Computed values

Calculations on the (110) surface of MgNb2Ir3 in P4/mmm (6.2 Å film) with DFT-HSE06 yield a DOS within ~0.2 eV of EF of 0.507 states/eV per atom. With DFT (LDA), we obtain for tetragonal Sc₄BBi₂ in I4/mmm (remark: doubtful: it includes the strain energy of another functional's geometry) a formation energy of -0.70 eV per atom. With PET-MAD-S 1.6 (machine-learned potential), we obtain for tetragonal TiV₂Sn in P4₂/mmc (remark: doubtful: the cell is unstable against strain in DFT) an arithmetic mean of the Voigt and Reuss shear moduli of 38.27 GPa, a VRH-averaged elastic modulus E of 105.1 GPa, an elastic constant C11 of 228.9 GPa, an elastic constant C12 of 89.91 GPa, an elastic constant C13 of 111.3 GPa and an elastic constant C33 of 171.8 GPa. Calculations on a (112̄0)-oriented hexagonal TiVInC surface in P6₃mc (7.6 Å thin film) with DFT-PBEsol yield a γ_surf of 2.42 J m-2. With DFT-HSE06, we obtain for an atomically thin sheet of monoclinic SnGeSe₂ in P2₁/c (2-layer) a conduction band minimum below the vacuum level of 3.34 eV. Experimentally, HfGeO4 (I41/a) has a volume of 10.34 Å³/atom (diffraction). With DFT-r2SCAN, we obtain for tetragonal hafnium germanate in I4₁/amd a mean atomic volume of 11.6 Å³ per atom. With DFT-HSE06, we obtain for a (112̄0)-oriented rhombohedral Cd₂Zn₂Se₃Te surface in R3m (6.3 Å thin film) a calculated band-gap energy of 2.38 eV. Calculations on a (112̄0)-oriented trigonal NiPt surface in P3m1 (6.7 Å thin film) with DFT-PBEsol yield a DOS within ~0.2 eV of EF of 1.672 states/eV per atom, a spin polarisation near the Fermi level of -50.76 % and a highest spin magnetic moment among all atomic sites of 0.894 Bohr magnetons. Calculations on a (0001) film of Fe2Co2Ge (about 12 Å thick (on the ordered crystal's own axes), with Ni for the outermost Fe) with PBEsol+SOC yield a vacuum work function of 4.48 eV. With DFT-PBEsol, we obtain for the (110) surface of CrCo5Al4 in P4/mmm (4.0 Å film) a DOS within ~0.2 eV of EF of 1.109 states/eV per atom, a spin polarisation near the Fermi level of -14.18 % and a highest spin magnetic moment among all atomic sites of 0.806 Bohr magnetons. With r2SCAN+D4, we obtain for a neutral Al-on-In antisite in InAl3P2As2 in P3m1 (72-atom cell, from the pure elements) a defect formation enthalpy ΔHf of -0.80 eV. Calculations on a (001)-oriented orthorhombic RbInPo surface in Cmcm (8.3 Å thin film) with MS0 yield a valence band maximum below the vacuum level of 3.55 eV. Calculations on a (100)-oriented tetragonal TbAg₂Si₂ surface in I4/mmm (4.1 Å thin film) with DFT-HSE06 yield a total magnetic moment per atom of 1.21 μ_B/atom. With DFT-HSE06, we obtain for a (100)-oriented orthorhombic RbCa₂Cl₅ surface in Immm (10.5 Å thin film) a γ_surf of 0.27 J m-2. With DFT-PBEsol, we obtain for Cd_Li in orthorhombic lithium manganese dioxide in Fddd (on 1 of 8 sublattice sites) a total spin magnetic moment of the cell of 1 Bohr magnetons and a highest spin magnetic moment among all atomic sites of 3.476 Bohr magnetons. Calculations on tetragonal SrCaIn₂Al₂Se₈ in P422 with DFT-r2SCAN yield a hole effective mass (harmonic mean over directions) of 0.782 m_e. Calculations on neutral Xeᵢ in trigonal tristrontium diphosphide in P3̄m1 (supercell of 30 atoms) with DFT-r2SCAN (remark: doubtful: it relaxed to a cell whose proportions differ from the given one's by over 8%) yield a calculated largest gap near EF of 1.374 eV and a calculated HOMO-LUMO gap of 1.374 eV. With DFT-r2SCAN, we obtain for a (010)-oriented monoclinic CoTiRhSe₄ surface in Cm (3.5 Å thin film) a total magnetic moment per atom of 0.29 μ_B/atom. Calculations on the (100) surface of BZrN2Cl in I-4m2 (5.9 Å film) with DFT-r2SCAN yield an avg. NN distance rNN of 1.743 Å, a film thickness measured between the outermost atomic centers of 4.862 Å and a shortest interatomic distance d_min of 1.293 Å. With MACE-MPA-0 (machine-learned potential), we obtain for TiMnCrO6 in P312 (remark: not the ground state) a mean atomic volume of 10.1 Å³ per atom. With BEEF-vdW, we obtain for Si_In (site 3 of 3) in monoclinic In₃Ga₃P₂Sb₄ in Cm (on 1 of 9 sublattice sites) a DOS within ~0.4 eV of EF of 0.131 states/eV per atom. Calculations on a (101̄0)-oriented trigonal Nb₂Ru surface in P3̄m1 (3.9 Å thin film) with MS1 yield a calculated band-gap energy of 0.00 eV. Calculations on a (112̄0)-oriented rhombohedral Sc₄Pt₂AgZn surface in R3̄m (4.7 Å thin film) with DFT-r2SCAN yield an avg. NN distance rNN of 2.659 Å, a film thickness measured between the outermost atomic centers of 2.445 Å and a shortest interatomic distance d_min of 2.594 Å. With DFT-HSE06, we obtain for neutral v_Sb (site 3 of 7) in monoclinic Ti₄GeSb₇ in Pm (supercell of 24 atoms) a DOS within ~0.4 eV of EF of 0.381 states/eV per atom.